Computed values

1. rock-salt YN (Fm-3m), +0.8% uniaxial strain along [110]: PBE volume per atom 14.7 Å³/atom [experiment: unstrained YN (Fm-3m): volume 14.50 Å³/atom (diffraction)]
2. Cr1 F6 Li2 (#136): PBEsol volume per atom 10.3 Å³/atom [experiment: Cr1 F6 Li2 (P21/c): volume 10.38 Å³/atom (diffraction)]
3. Ga2AlPAs2 (C2): PBEsol volume per atom 21.9 Å³/atom
4. O8 Si3 Ti1 (#10): SevenNet-l3i5 (machine-learned potential) volume per atom 8.7 Å³/atom
5. TiAl2 (Cmmm), -2.4% biaxial strain in the (001) plane: PET-OMAD-S (machine-learned potential) volume per atom 15.1 Å³/atom [experiment: unstrained TiAl2 (Cmmm): volume 16.09 Å³/atom (diffraction)]
6. Pb2 S1 Se1 (#2): PET-OMAD-S (machine-learned potential) volume per atom 27.1 Å³/atom
7. natroxalate (NaCO₂), -1% strain applied along the [010] axis: PBEsol volume per atom 11.8 Å³/atom [experiment: unstrained NaCO2 (P21/c): volume 11.92 Å³/atom (295 K, diffraction)]
8. Cr1 N6 Zr5 (#47): PBEsol volume per atom 11.3 Å³/atom
9. Lu1 Tl3 (#221): PBE volume per atom 26.9 Å³/atom [experiment: volume 25.18 Å³/atom (diffraction)]
10. Ga1 Ni3 Sb1 Zn3 (#38): PBEsol volume per atom 13.5 Å³/atom
11. Rh2 Th1 (#194), pressure: 6 GPa: optB88-vdW volume per atom 18.6 Å³/atom [experiment: Rh2 Th1 (P63/mmc) at ambient pressure: volume 18.09 Å³/atom (diffraction)]
12. Al1 C1 Ta1 Ti1 (#187): PET-OMAD-S (machine-learned potential) volume per atom 13.8 Å³/atom